{"formula": "Al₂NiSc", "sg": "#63", "xc": "GGA-PBEsol", "resistivity at 300 K [μΩ cm]": 18.7}
{"formula": "AlPdBa", "sg": "#57", "xc": "r²SCAN", "formation energy [eV/atom]": -0.61}
{"formula": "antiperovskite Na₃OCl", "xc": "the Bethe-Salpeter equation (on r²SCAN's bands)", "binding energy of the lowest singlet exciton by the Bethe-Salpeter equation [eV]": 0.753, "height of the first bright exciton above the lowest singlet [meV]": 0.000, "total oscillator strength of the first bright exciton [per nm³]": 2.45, "best-polarised oscillator strength of the first bright exciton [per nm³]": 2.4}
{"formula": "Sn3SeS2", "sg": "Ama2", "xc": "r²SCAN", "volume [Å³/atom]": 26.7}
{"formula": "Rb₃Ta₃O₁₂B₂", "sg": "#189", "xc": "r²SCAN", "remark": "with a line 83% as strong at 164 cm⁻¹", "strongest Raman line between 120 and 400 cm⁻¹ [cm⁻¹]": 282}
{"formula": "Li₂SiB₂O₆", "sg": "#43", "xc": "r²SCAN", "magnetic moment [μB/atom]": 0.00}
{"formula": "AlNaSi", "sg": "#129", "xc": "r²SCAN", "resistivity at 300 K [μΩ cm]": 139.7, "experimental value": "resistivity 19700 μΩ cm (tetragonal anti-PbFCl type, along c, 300 K, electrical transport)"}
{"formula": "TbPd2Ge2", "sg": "I4/mmm", "xc": "r²SCAN", "remark": "4f moments left out", "magnetic moment [μB/atom]": 0.00}
{"formula": "Ir₂YP₂", "sg": "#164", "xc": "PBEsol, Reuss's bound at 300 K", "Reuss bulk modulus at 300 K by PBEsol [GPa]": 161}
{"formula": "PdCsTe₂", "sg": "#12", "xc": "HSE", "calculated band gap [eV]": 1.18}
{"formula": "AlRhLaSi", "sg": "#63", "xc": "r²SCAN", "density [g/cm³]": 6.15, "cohesive energy [eV/atom]": 5.34, "states at Fermi level [per eV per atom]": 0.587}
{"formula": "TcTa", "sg": "#221", "xc": "phonons alone in PBEsol, at 300 K", "mean free path of electrons at 300 K [nm]": 45.5}
{"formula": "chalcopyrite AlAgSe₂", "sg": "#122", "xc": "r²SCAN", "hole mass in the heaviest direction [mₑ]": 1.45, "density-of-states mass of the holes [mₑ]": 1.68, "holes' distance to the next band at their edge [eV]": 0.27, "holes' least distance to the next band, among the states near their edge [eV]": 0.20}
{"formula": "ScTeCl", "sg": "#59", "xc": "r²SCANh", "volume [Å³/atom]": 29.9}
{"formula": "CuPdLaSi₂", "sg": "#119", "xc": "LDA", "density [g/cm³]": 7.19, "states at Fermi level [per eV per atom]": 0.37}
{"formula": "Ti₄LiSi₄", "sg": "#71", "xc": "r²SCAN", "magnetic moment [μB/atom]": 0.00}
{"formula": "ordered Sc₀.₅Al₀.₅N", "sg": "#166", "xc": "r²SCAN+rVV10", "magnetic moment [μB/atom]": 0.00}
{"formula": "CsTlBi2S4", "sg": "Pm", "xc": "r²SCAN+rVV10", "remark": "without LO-TO splitting", "highest zone-center phonon [cm-1]": 261}
{"formula": "Hf₂MgCaN₄", "sg": "#166", "xc": "DD-r²SCANH with spin-orbit coupling", "calculated band gap [eV]": 1.92}
{"formula": "AlMo₂Ti", "sg": "#225", "xc": "r²SCAN", "volume [Å³/atom]": 15.4}
{"formula": "YRhGa", "sg": "Pnma", "xc": "r²SCAN", "volume [Å³/atom]": 18.8}
{"formula": "ZnInPS", "sg": "P-421m", "xc": "a calculation of effective masses (r²SCAN on HSE06's structure, without spin-orbit coupling)", "hole mass in the lightest direction [mₑ]": 0.40, "hole mass in the heaviest direction [mₑ]": 1.36, "holes' distance to the next band at their edge [eV]": 0.00, "electrons' least distance to the next band, among the states near their edge [eV]": 1.01, "holes' least distance to the next band, among the states near their edge [eV]": 0.00, "mean mass of the heavier carrier in r2SCAN [mₑ]": 0.52}
{"formula": "LiOCN", "sg": "#160", "xc": "r²SCAN", "density [g/cm³]": 1.89, "energy above competing phases [meV/atom]": 104, "cohesive energy [eV/atom]": 5.28}
{"formula": "TiGeO₄", "sg": "#119", "xc": "r²SCAN", "static dielectric constant": 16.4}